1. Sr2N in R-3m, No. 166, cell parameters taken from Ca2N: PBE average nearest-neighbour interatomic distance 2.500 Å, average nearest-neighbor distance at the 3-coordinate Sr site 2.500 Å
2. BaSr2MgSn2O8 in P-3m1, No. 164: r²SCAN heat of formation -2.44 eV atom⁻¹
3. CuAl2 in I4/mmm, No. 139, biaxially strained by -1.2% in the (001) plane: PW91 near-Fermi-level density of states (DOS, window half-width ≈ 0.2 eV) 0.343 states/eV per atom, Fermi-surface average of v_F 11.44 10⁵ m/s
4. Hf2ZrNbO8 in Cmmm: r²SCAN volume per atom 12.4 Å³ per atom
5. PbSe, two-dimensional structure, uniaxial strain of +1% in the sheet plane, transverse to the shortest primitive vector, no Poisson relaxation: r²SCAN (remark: without LO-TO splitting) ω_max(Γ) 180 cm-1
6. 1T-NbSe2 in P-3m1, -1% biaxial strain in the (0001) plane: PBE+D3(BJ) near-Fermi-level density of states (DOS, window half-width ≈ 0.2 eV) 0.523 states/eV per atom, Fermi-surface average of v_F 5.431 10⁵ m/s, strain energy 2.378 meV atom⁻¹, direction-averaged in-plane stress σ_ip (positive for tension) -1.810 GPa
7. Pt2GeSi in Pmma, No. 51: PBEsol volume per atom 15.0 Å³ per atom
8. PdNiZn2 in Pmmm, No. 47, [100]–[001] shear strain: +2.4%: PBE near-Fermi-level density of states (DOS, window half-width ≈ 0.2 eV) 0.283 states/eV per atom, Fermi-surface average of v_F 7.838 10⁵ m/s, strain energy 1.118 meV atom⁻¹, shearing stress 1.230 GPa
9. Cd2ZnCl6 in P-3m1, No. 164, +1.5% uniaxial deformation along [11-20]: r2SCAN+D3(BJ) (remark: doubtful) m_h* (harmonic average over directions) 1.647 m₀
10. NaBiS2 in R-3m, No. 166, biaxially strained by -0.8% in the (0001) plane: PBEsol (remark: doubtful) m_h* (harmonic average over directions) 1.197 m₀
11. VO2 in P42/mnm, No. 136, cell parameters taken from SnO2: PBE near-Fermi-level density of states (DOS, window half-width ≈ 0.2 eV) 1.081 states/eV per atom, spin polarization around the Fermi energy 100 %, maximum site-projected spin moment 1.029 μB
12. NbPtS4 in P2/m, No. 10, under 2 GPa: PBE+D3(BJ) lattice parameter along the a axis 5.278 Å, b-axis lattice constant 3.471 Å, lattice parameter c 5.889 Å, ρ 6.407 g/cc, average nearest-neighbour interatomic distance 2.416 Å, minimum first-shell coordination distance d_min of Nb 2.430 Å
13. Si3C in P-4m2, No. 115: PBE volume per atom 14.9 Å³ per atom
14. MgHgZnTe3 in Cm, No. 8: RPBE calculated minimum direct band gap 0.976 eV
15. CdHf5 in P-62m, No. 189: PBE near-Fermi-level density of states (DOS, window half-width ≈ 0.2 eV) 0.800 states/eV per atom
16. Ga3P2As in P3m1, +0.75% uniaxial strain along [0001]: LDA lattice parameter along the a axis 3.856 Å, lattice parameter c 9.531 Å, ρ 4.682 g/cc, average nearest-neighbour interatomic distance 2.354 Å, minimum first-shell coordination distance d_min of As 2.390 Å, longest As–neighbour distance in the first coordination sphere 2.432 Å
17. SnGe in R-3m, No. 166, biaxially strained by -4.5% in the (11-20) plane, cell otherwise fixed: r²SCAN near-Fermi-level density of states (DOS, window half-width ≈ 0.2 eV) 0.143 states/eV per atom, strain energy 52.42 meV atom⁻¹, direction-averaged in-plane stress σ_ip (positive for tension) -6.829 GPa
18. TiW4Ru5 in P4/mmm, No. 123, biaxially strained by +2.4% in the (001) plane: revTPSS near-Fermi-level density of states (DOS, window half-width ≈ 0.2 eV) 0.879 states/eV per atom, direction-averaged in-plane stress σ_ip (positive for tension) 9.416 GPa
19. ScInAlN3 in Imm2, -1% uniaxial strain along [100]: PBE strain energy 1.333 meV atom⁻¹, σ_uniaxial (tensile > 0) -3.723 GPa
20. TiZr2O6 in P-3m1: rSCAN heat of formation -3.53 eV atom⁻¹
21. HfSiO4 in F-43m, -0.8% biaxial strain in the (001) plane: PBE (remark: without LO-TO splitting) ω_max(Γ) 1061 cm-1 [experiment: unstrained HfSiO4 (I41/amd): highest zone-centre phonon 1022 cm⁻¹ (powder, Raman spectroscopy)]
22. VTaO4 in Cmmm, No. 65, +1.2% uniaxial deformation along [001]: PBE volume per atom 11.3 Å³ per atom
23. AgScO2 in R3m, No. 160: PBE ρ 5.659 g/cc, average nearest-neighbour interatomic distance 2.133 Å, lattice parameter along the a axis 3.191 Å, lattice parameter c 18.46 Å, average nearest-neighbor distance at the 6-coordinate Sc site 2.132 Å
24. InLiO in P4/mmm, -0.75% biaxial strain in the (001) plane: PBEsol strain along the (001) plane normal 0.143 %